DFT results

Crystal; Space group; System; measured; Theory; V/N [Å³/atom]
Sc₃GaN₄; Cmmm; -1% biaxial strain parallel to (010); -; PET-OMAD-S (machine-learned potential); 10.6
Na₂AlGaS₃Te; P1; -; -; vdW-DF3-opt2; 24.8
FeB-type HfSi; -; -; volume = 16.97 Å³/atom (diffraction); AM05; 16.6
Hf₂TiMnAl₃; P6mm; +1% [11-20] uniaxial strain; -; DFT (PBEsol); 16.4
TiTeSe₂S₂; P-1; +2.4% biaxial strain parallel to (100); -; r2SCAN+D3(BJ); 24.5
FeAl; Pm-3m; -; volume = 12.32 Å³/atom (diffraction); DFT-LDA; 11.2
As₂SSe₂; R-3m; -0.75% biaxial strain parallel to (0001); -; rev-vdW-DF2; 22.2
ScNi₄Cu; F-43m; pressurized to 2 GPa; -; DFT-LDA; 11.5
CdHgZn₅Se₇; R3m; -; -; r2SCAN meta-GGA; 24.5
SnGe2Si2; Imm2; -; -; r2SCAN+SOC; 23.9
GeSnS₃Te; P3m1; -; -; r2SCAN+rVV10; 23.1
TiNb₂Mo₅; I4/mmm; -; -; BEEF-vdW; 16.4